crystal; symmetry; case; theory; V/N [Å^3/atom]; expt.
rock-salt FNa; #225; -; PBE+D3; 12.4; volume 12.49 Å³/atom (341 K, diffraction)
hcp Li; P63/mmc; -1.5% uniaxial strain along [0001]; revPBE+D3(BJ); 17.0; unstrained Li (P63/mmc): volume 21.34 Å³/atom (78 K, diffraction)
Al2PSb; #156; -3% equibiaxial strain in (0001); PBE+D3(BJ); 23.3; -
rock-salt TiN; Fm-3m; -; DFT (PBE); 9.7; volume 9.49 Å³/atom (diffraction)
AlCNTi; #160; -; DFT (PBEsol); 9.3; -
Ag; -; -; r²SCAN+rVV10; 17.0; volume 16.87 Å³/atom (diffraction)
CaF2; #225; -; MS2; 13.5; volume 13.58 Å³/atom (diffraction)
B2NP; #8; +1.5% [010] uniaxial strain; PBE+D3(BJ); 9.7; -
AsNiS; #198; -; PET-OMAD-S (machine-learned potential); 14.8; volume 15.34 Å³/atom (diffraction)
B32 GaLi; -; -; DFT (PBEsol); 14.6; volume 14.54 Å³/atom (diffraction)
RuW3; #221; -; r2SCAN meta-GGA; 15.4; -
CuZr; #129; -; AM05; 16.7; -
clausthalite (PbSe); -; -; r²SCAN+rVV10; 28.9; volume 28.45 Å³/atom (120 K, diffraction)
GaNbRhRu; #99; -; r2SCAN meta-GGA; 14.7; -
tetragonal CaO4W; -; -; PET-OMAD-S (machine-learned potential); 12.8; volume 13.02 Å³/atom (298 K, diffraction)
hexagonal WC; P-6m2; -; DFT (PBE); 10.5; volume 10.38 Å³/atom (300 K, diffraction)